First-principles data

[rev-vdW-DF2] monoclinic WO2: magnetic moment per atom = 0.0 Bohr magnetons per atom
[LAK] TbIG (Fe5Tb3O12) (remark: 4f moments left out): magnetic moment per atom = 0.2 Bohr magnetons per atom; vs experimental value: saturation moment per atom 0.91 μB (garnet, saturation moment at 0 K)
[DFT-LDA] pyrite-type MnTe2 (remark: in its own antiferromagnetic order): magnetic moment per atom = 0.0 Bohr magnetons per atom
[optB88-vdW] Cu2O5S (C2/m, monoclinic) (remark: in its own antiferromagnetic order): magnetic moment per atom = 0.0 Bohr magnetons per atom; vs experimental value: CuS0.5O2.5 (alloy, C2/m): saturation moment per atom 0.0575 μB (along b, 1.5 K, neutron diffraction)
[r²SCAN+D3] Heusler Ni2HfAl (Fm-3m): magnetic moment per atom = 0.0 Bohr magnetons per atom
[vdW-DF3-opt2] Heusler InMnNi2: magnetic moment per atom = 1.0 Bohr magnetons per atom; vs experimental value: saturation moment per atom 1.085 μB (low-temperature magnetization)
[revTPSS] AlSc2 (P63/mmc, hexagonal): magnetic moment per atom = 0.0 Bohr magnetons per atom
[vdW-DF2] hexagonal Laves phase Os2La: magnetic moment per atom = 0.0 Bohr magnetons per atom
[AM05] cubic Laves phase Fe2Lu: magnetic moment per atom = 0.9 Bohr magnetons per atom; vs experimental value: saturation moment per atom 0.99 μB (4.2 K, saturation magnetization)
[BLYP] Al2Fe3Si4 (Cmcm, orthorhombic): magnetic moment per atom = 0.0 Bohr magnetons per atom
[r2SCAN meta-GGA] BaFe2Se3 (Pnma) (remark: in its own antiferromagnetic order): magnetic moment per atom = 0.0 Bohr magnetons per atom
[MS2] CdCl2-type NiCl2 (R-3m, rhombohedral): magnetic moment per atom = 0.7 Bohr magnetons per atom
[vdW-DF3-opt2] MnB4 (P21/c, monoclinic): magnetic moment per atom = 0.0 Bohr magnetons per atom
[HSE06+D3] LaCoGe3 (I4mm): magnetic moment per atom = 0.0 Bohr magnetons per atom
[r2SCAN meta-GGA] ilmenite TiNiO3 (R-3, rhombohedral) (remark: in its own antiferromagnetic order): magnetic moment per atom = 0.0 Bohr magnetons per atom; vs experimental value: saturation moment per atom 0.446 μB (in a saturating field, 1.5 K, pulsed-field magnetisation)
[PBE0] A15 PbNb3 (Pm-3n, cubic): magnetic moment per atom = 0.2 Bohr magnetons per atom
[HSE06 hybrid DFT] C1b SnPtMn: magnetic moment per atom = 1.5 Bohr magnetons per atom; vs experimental value: saturation moment per atom 1.17 μB (ground state)
[PBE+D3] Cr2GeC MAX phase (remark: in its own antiferromagnetic order): magnetic moment per atom = 0.0 Bohr magnetons per atom
[DFT (PBEsol)] orthorhombic CuGeO3 (remark: in its own antiferromagnetic order): magnetic moment per atom = 0.0 Bohr magnetons per atom
[r²SCAN+U] Cu2CaBa2Tl2O8 (I4/mmm, tetragonal) (remark: in its own antiferromagnetic order): magnetic moment per atom = 0.0 Bohr magnetons per atom
[rev-vdW-DF2] CoB (Pnma, orthorhombic): magnetic moment per atom = 0.0 Bohr magnetons per atom
[PBE0] CrF3 (R-3c, rhombohedral) (remark: in its own antiferromagnetic order): magnetic moment per atom = 0.0 Bohr magnetons per atom
[r²SCAN+D4] CeB4 (P4/mbm, tetragonal): magnetic moment per atom = 0.0 Bohr magnetons per atom
[r²SCAN0] hexagonal VSi2: magnetic moment per atom = 0.1 Bohr magnetons per atom
[DFT (PBEsol)] CuAs2O4 (P42/mbc) (remark: in its own antiferromagnetic order): magnetic moment per atom = 0.0 Bohr magnetons per atom; vs experimental value: net moment 0.15 μB/atom (at 1.85 K, by SQUID magnetometry, on randomly oriented crystals)
[revPBE] V2GeC MAX phase: magnetic moment per atom = 0.0 Bohr magnetons per atom
[PBE0] MnWO4 (P2/c) (remark: in its own antiferromagnetic order): magnetic moment per atom = 0.0 Bohr magnetons per atom
[AM05] L12 Pt3Tm (remark: 4f moments left out): magnetic moment per atom = 0.0 Bohr magnetons per atom
[r²SCANh] B19 PtTi (Pmma, orthorhombic) (remark: in its own antiferromagnetic order): magnetic moment per atom = 0.0 Bohr magnetons per atom
[r²SCAN+D4] 1T-CrTe2: magnetic moment per atom = 0.9 Bohr magnetons per atom; vs experimental value: saturation moment per atom 0.7 μB (magnetisation)
[optB88-vdW] CeVO4 (I41/amd): magnetic moment per atom = 0.2 Bohr magnetons per atom
[rVV10] Ni2YB2C (I4/mmm, tetragonal): magnetic moment per atom = 0.0 Bohr magnetons per atom